Computed values

| Crystal | Symmetry | System | Functional | Remark | Result | experiment |
|---|---|---|---|---|---|---|
| anatase TiO2 | I41/amd | - | PBE0+D3(BJ)-ATM | - | calculated band gap 4.39 eV | band gap = 3.3 eV (anatase) |
| diamond (carbon) | - | - | PBEsol+D3(BJ) | - | volume 5.6 Å³/atom | volume = 5.67 Å³/atom (diffraction) |
| iron platinum | Pm-3m, No. 221 | - | GGA-PBEsol | not the ground state | total magnetic moment per atom 1.70 μB per atom | FePt (P4/mmm): net moment = 1.7 μB/atom |
| ScIn3N4 | Cm | - | LDA | - | theoretical density 6.255 g/cm³; ⟨d_NN⟩ 2.109 Å; a-axis length 12.69 Å; b lattice parameter 3.503 Å; cell parameter along the c axis 6.048 Å; ∠(a, c) of the conventional cell 118.4 degrees | - |
| MgGeSn2N4 | C2, No. 5 | - | GGA-PBE | - | calculated band gap 0.83 eV | - |
| W3Ta2CN4 | P-6m2, No. 187 | (11-20) in-plane biaxial strain of -2% | GGA-PBEsol | - | density of states N(E) averaged over approximately E_F ± 0.2 eV 0.424 states/eV per atom; energy relative to the unstrained structure 21.52 meV per atom; average in-plane normal stress (+ tensile, − compressive) -16.43 GPa | - |
| Fe3GaC | Pm-3m | no spin | r²SCAN | doubtful | density of states N(E) averaged over approximately E_F ± 0.4 eV 1.040 states/eV per atom | - |
| NbMoW2S8 | P-6m2, No. 187 | - | LDA | doubtful | density of states N(E) averaged over approximately E_F ± 0.4 eV 0.186 states/eV per atom | - |
| PbPdSr4 | Pmn21, No. 31 | [010] axis strained uniaxially by -2.4% | PET-MAD-S 1.6 (machine-learned potential) | - | volume 35.5 Å³/atom | - |
| hexagonal boron nitride | - | (0001) in-plane biaxial strain of +0.75% | GW (G0W0 from PBE) | - | calculated band gap 4.83 eV | unstrained BN (hexagonal, P63/mmc): band gap = 6.4 eV (approximate) |
| In2CO | P-6m2, No. 187 | - | GGA-PBE | - | lowest q = 0 optical phonon frequency ν_opt (minus sign if imaginary) 106.4 1/cm | - |
| CdTeMoO6 | - | sheet | GGA-PBE | - | E_vac − E_CBM 4.62 eV | - |
| L10 NiPd | P4/mmm | +2.4% shear strain between [100] and [001] | MEAM (force field) | - | energy relative to the unstrained structure 2.176 meV per atom; σ_shear 2.213 GPa | - |
| niobium disulfide | - | isolated sheet | PET-OMAD-S (machine-learned potential) | - | average in-plane Young's modulus of the sheet 71.86 N/m | - |
| Ti7C2N5 | C2/m, No. 12 | C2/m configuration, 48% heteroatomic pairs | SevenNet-0 (machine-learned potential) | - | energy relative to the C2/m ordering with 52% unlike pairs 3.726 meV per atom | - |
| tetragonal Ruddlesden-Popper Hf2Sr3O7 | I4/mmm, No. 139 | uniaxial strain ∥ [110]: +2.4%, transverse dimensions constant | GGA-PBE | - | electron band mass 0.53 mₑ | - |
| ordered CsTlBr0.5Cl2.5 | I4mm, No. 107 | [100] axis strained uniaxially by -3.6% | GGA-PBEsol | doubtful | reciprocal of the direction-averaged inverse hole effective mass 0.551 mₑ | - |
| WTaTi | Imma, No. 74 | - | GGA-PBEsol | - | largest Ta–ligand distance in the first coordination shell 3.211 Å | - |
| AgNi2Co2 | R-3m, No. 166 | - | GGA-PBEsol | - | ΔE_f 0.23 eV per atom | - |
| hexagonal nickel(II) telluride | - | (0001) in-plane biaxial strain of -1.5% | GGA-PBEsol | - | lattice strain perpendicular to the (0001) planes 1.502 % | - |
| ordered Sn0.125Si0.375Ge0.5 | P-4m2, No. 115 | [001] axis strained uniaxially by -0.8% | GGA-PBE | - | lowest q = 0 optical phonon frequency ν_opt (minus sign if imaginary) 54.81 1/cm | - |
| beta-Zr2N2S | - | [1-100] axis strained uniaxially by +3% | LDA | - | electron band mass 0.44 mₑ | - |
| Y3Sb3V2O14 | C2 | - | r²SCAN | - | total magnetic moment per atom 0.00 μB per atom | - |
| TiNi | P21/m, No. 11 | (010) in-plane biaxial strain of -4.5% | r²SCAN | - | lowest q = 0 optical phonon frequency ν_opt (minus sign if imaginary) 163.7 1/cm | - |
| B1 cadmium oxide | - | - | GGA-PBE | without LO-TO splitting | ω_max(Γ) 234 1/cm | highest zone-centre phonon = 262 cm⁻¹ (rocksalt, infrared measurements) |
| ZrTi4N5 | I4/m | -4.5% uniaxial strain along [100] | GGA-PBEsol | - | cell parameter along the c axis 4.329 Å; theoretical density 6.100 g/cm³; ⟨d_NN⟩ 2.041 Å; shortest N–X distance (X in the first shell) 1.997 Å; largest N–ligand distance in the first coordination shell 2.205 Å; average lateral strain 1.022 % | - |
| ordered W0.5Mo0.5SSe | P-3m1, No. 164 | [1-100] axis strained uniaxially by -0.5% | GFN1-xTB (tight binding) | doubtful: it relaxed to a cell whose proportions differ from the given one's by over 8% | reciprocal of the direction-averaged inverse hole effective mass 0.947 mₑ; energy relative to the unstrained structure 0.227 meV per atom; axial stress under uniaxial loading (tensile positive) -0.800 GPa | - |
| PbCdTe2 | P3m1 | at 1 GPa | GGA-PBE | - | calculated band gap 0.54 eV | - |
| ordered GaSe0.5S0.5 | - | isolated sheet | revPBE | - | calculated band gap 2.36 eV | - |
| Ni4MgSn | P-6m2 | at 10 GPa | PET-MAD-S 1.6 (machine-learned potential) | - | volume 12.2 Å³/atom | - |
| smithsonite (zinc carbonate) | - | (10-10) in-plane biaxial strain of -3% | GGA-PBE | - | volume 9.4 Å³/atom | unstrained ZnCO3 (R-3c): volume = 9.39 Å³/atom (diffraction) |
| GaCu2Co | P4mm, No. 99 | lattice parameters set to CoCu2Al values | WC | - | density of states N(E) averaged over approximately E_F ± 0.2 eV 0.525 states/eV per atom; mean Fermi velocity ⟨v_F⟩ 3.818 10⁵ m/s; spin polarisation near the Fermi level 11.00 %; maximum local spin moment 0.283 μ_B | - |